Computed values

We ran EV93 on F replacing O (4-fold site) in Na4MoN2O2 (P-1) (1/8 substitution) (remark: doubtful) and found that its computed max. energy gap near E_F is 1.264 eV.

When Mn replacing Zn (site 2 of 3) in Cd3HgZn3Te7 (Cm) (1/9 substitution) is calculated with r2SCAN, the computed max. energy gap near E_F is 0.999 eV and the computed gap between the highest occupied and lowest unoccupied levels is 0.999 eV.

We ran PBEsol+D3(BJ) on the neutral P vacancy (next to 3 Al and 1 Ga) in InGa2Al3P6 (P3m1) (48-site supercell) (remark: doubtful: the moment doesn't fit the electron count, so bands are partly filled on this k-mesh) and found that its computed max. energy gap near E_F is 0.260 eV and its computed gap between the highest occupied and lowest unoccupied levels is 0.000 eV.

We ran HSE12s on the neutral O vacancy (site 4 of 12) in BaPdI4O12 (P1) (36-site supercell) and found that its computed max. energy gap near E_F is 3.246 eV and its computed gap between the highest occupied and lowest unoccupied levels is 3.246 eV. In the lab, undoped BaPdI4O12 (P1) shows a band gap of 1.97 eV (UV-vis diffuse reflectance).

We ran LDA on Pb3ZrTi2O9 (Pm) and found that its computed max. energy gap near E_F is 2.052 eV and its computed gap between the highest occupied and lowest unoccupied levels is 2.052 eV.

We ran LAK on Sb replacing Si (site 2 of 2) in Ti4Pt4GeSi3 (I-42m) (1/6 substitution) and found that its computed max. energy gap near E_F is 1.111 eV and its computed gap between the highest occupied and lowest unoccupied levels is 0.000 eV.

When neutral interstitial Mn in Na2MnSiO4 (Pc) (32-site supercell) is calculated with HSE06 (remark: doubtful: the moment doesn't fit the electron count, so bands are partly filled on this k-mesh), the computed max. energy gap near E_F is 1.476 eV, the computed gap between the highest occupied and lowest unoccupied levels is 0.000 eV, the total spin magnetic moment of the cell is 23.25 μB and the max. atomic spin moment m_s is 4.521 μB.

When Ti3Pt3GeSi2 (Imm2) is calculated with HISS, the computed max. energy gap near E_F is 1.828 eV and the computed gap between the highest occupied and lowest unoccupied levels is 1.828 eV.

We ran r²SCAN0 on Sn2S3Se (C2) and found that its computed max. energy gap near E_F is 3.721 eV and its computed gap between the highest occupied and lowest unoccupied levels is 3.721 eV.

We ran AK13 on Pb6S2Se3Te (P-3m1) and found that its computed max. energy gap near E_F is 1.456 eV and its computed gap between the highest occupied and lowest unoccupied levels is 1.456 eV.

We ran PBEsol on Ga4BAs5 (I-4) and found that its computed max. energy gap near E_F is 0.924 eV and its computed gap between the highest occupied and lowest unoccupied levels is 0.924 eV.

We ran DD-r²SCANH on CaBiO2I (I4mm) and found that its computed max. energy gap near E_F is 3.475 eV and its computed gap between the highest occupied and lowest unoccupied levels is 3.475 eV.